GaAlTeO₆(100) surface (#113), 9.1 Å slab by HSE06@PBE → electron affinity 6.39 eV
Cs₄BaNa₇ (#164) by DFT (LDA) → volume 50.8 Å³ per atom
L21 TiCo₂Sn by DFT-PBE (remark: doubtful: the average over energy may be far from the value at the Fermi level itself, and can even change the other way) → spin polarisation near the Fermi level 21.85 %
tungsten(IV) sulfide (#194), isolated sheet, 3-layer slab by DFT (LDA) → electron affinity 4.31 eV; vs experimental value: WS2 (R3m): electron affinity 3.62 eV (film, 1 layer, inverse photoemission with UPS)